DFT results

HSE06 predicts that ScNbN₂ (space group R3m) has a calculated smallest direct band-gap energy Eg,dir of 0.72 eV.
r2SCAN predicts that CsFeOSe (space group C2/m) has a calculated smallest direct band-gap energy Eg,dir of 1.61 eV.
r2SCAN gives ReO₂ (space group P4₂/mnm) a V/N of 10.8 Å³/atom. When ReO2 (Pbcn) is measured, the volume is 10.41 Å³/atom (diffraction).
r2SCAN predicts that GaOCl (space group Pca2₁) has an electronic dielectric permittivity εel (r2SCAN meta-GGA) of 2.85.
HSE06 gives KLiS₂O₇ (space group P1) a calculated band gap of 7.15 eV.
r2SCAN with spin-orbit coupling predicts that MgZn₂BeTe₄ (space group I4̄) has a spin-orbit split-off energy ΔSO (r2SCAN) of 0.866 eV, a spin splitting at the top of the valence band with the r2SCAN meta-GGA of 0.000 meV, a Rashba parameter at the VBM (r2SCAN) of 0.01 eV Å, a conduction-band-edge spin splitting calculated with r²SCAN of 0.000 meV and a Rashba coupling strength αR at the bottom of the conduction band in r2SCAN of 0.07 eV Å.
r2SCAN gives KPt₂B (space group I4/mmm) a net magnetization of 0.00 μB per atom.
r2SCAN gives LuOs₂Ge (space group Fm3̄m) a density ρ of 16.44 g/cc, an energy above the convex hull of competing phases of 525 meV/atom, a cohesive energy (E_coh) of 6.06 eV/atom and a total DOS at the Fermi energy of 0.84 per eV per atom.